First-principles data

## Al<sub>6</sub>AsP<sub>5</sub> [P3m1]
r²SCAN results
calculated width of the largest electronic gap close to E<sub>F</sub>: 1.599 eV
calculated energy gap between occupied and unoccupied states: 1.599 eV

## SSeW [P3m1], As<sub>S</sub> (site 1 of 4), 1 in 16
r²SCAN+D3(BJ)-ATM results
remark: doubtful
calculated width of the largest electronic gap close to E<sub>F</sub>: 0.794 eV
measured: SSeW (P3m1): optical gap = 1.84 eV (film, 1 layer, photoluminescence band centre)

## Pb<sub>3</sub>S<sub>2</sub>Se [P-3m1]
HSE06 results
calculated width of the largest electronic gap close to E<sub>F</sub>: 0.732 eV
calculated energy gap between occupied and unoccupied states: 0.732 eV

## Ga4AlP5 [Imm2]
HSE06 results
calculated width of the largest electronic gap close to E<sub>F</sub>: 2.358 eV
calculated energy gap between occupied and unoccupied states: 2.358 eV

## Mg4SiGe [P4/mmm], Li substituting for Mg, 1 in 16
PBE0 results
calculated width of the largest electronic gap close to E<sub>F</sub>: 0.360 eV
calculated energy gap between occupied and unoccupied states: 0.000 eV

## Ge3Si3N8 [Imm2]
PBE+D3(BJ) results
calculated width of the largest electronic gap close to E<sub>F</sub>: 2.192 eV
calculated energy gap between occupied and unoccupied states: 2.192 eV

## In<sub>3</sub>AlGa<sub>2</sub>P<sub>6</sub> (indium aluminum gallium phosphide) [P31m], In<sub>P</sub><sup>0</sup> (next to 1 Al and 3 In), 36-atom cell
PBE0 results
remark: doubtful
calculated width of the largest electronic gap close to E<sub>F</sub>: 1.192 eV
total spin moment per cell: 2 Bohr magnetons

## Sn3PtS7Se [R3m], As substituting for Se, 1 in 4
HSE06 results
calculated width of the largest electronic gap close to E<sub>F</sub>: 0.869 eV
calculated energy gap between occupied and unoccupied states: 0.869 eV
total spin moment per cell: 1 Bohr magnetons
max. atomic spin moment m<sub>s</sub>: 0.300 Bohr magnetons

## BrIS<sub>2</sub>Sb<sub>2</sub>, Se<sub>I</sub> in a sheet, 25% Se
HSEsol results
calculated width of the largest electronic gap close to E<sub>F</sub>: 1.783 eV
calculated energy gap between occupied and unoccupied states: 0.230 eV
total spin moment per cell: 1 Bohr magnetons
max. atomic spin moment m<sub>s</sub>: 0.202 Bohr magnetons

## PZT 50/50 [P4mm]
GGA-PBEsol results
calculated width of the largest electronic gap close to E<sub>F</sub>: 1.484 eV
calculated energy gap between occupied and unoccupied states: 1.484 eV

## Cd3Al2SnO8 [Cm], neutral Cd vacancy (site 2 of 3), 28-atom cell
PBEsol+D3(BJ) results
calculated width of the largest electronic gap close to E<sub>F</sub>: 0.948 eV
calculated energy gap between occupied and unoccupied states: 0.000 eV

## SrEuMg4Sb4 [P2/m]
PW91+U results
calculated width of the largest electronic gap close to E<sub>F</sub>: 0.562 eV
calculated energy gap between occupied and unoccupied states: 0.562 eV